formula	space group	theory	result	experiment
ZrAuGaSn	Pmmm	r²SCAN	theoretical band gap with spin-orbit coupling 0.00 eV	-
Sr3CaSn12	P4/mmm	r²SCAN	states at the Fermi level 0.24 per eV per atom	-
YHBr2	R3m	r²SCAN+rVV10	mean electron effective mass 1.30 electron masses	-
SnSbO2Br	Cmcm	r²SCAN shifted to the HSE06 gap	theoretical onset above band gap 0.53 eV; onset of direct absorption at 10 per μm 3.55 eV; direct absorption at 589 nm 0.00 per μm; efficiency of an ideal solar cell 0.5 μm thick by direct absorption 5.9 %	-
IrB (iridium monoboride)	P4/nmm	r²SCAN	mean Bader basin volume (Ir) 16.0 Å³; mean Bader basin volume (B) 5.4 Å³	-
C20H14F4O4	P-1	r²SCAN+rVV10	volume 9 Å³ per atom	volume 10.13 Å³/atom (203 K, diffraction)
LaZn12	I4/mmm	r²SCAN	field gradient Vzz (La) 3.25 ×10²¹ V/m²; field gradient's asymmetry (La) 0.00; quadrupole coupling size (La) 16.2 MHz; highest NQR line (La) 3.47 MHz	-
Cs2RbCu2F7	I4/mmm	HSE	theoretical least direct gap 3.83 eV	-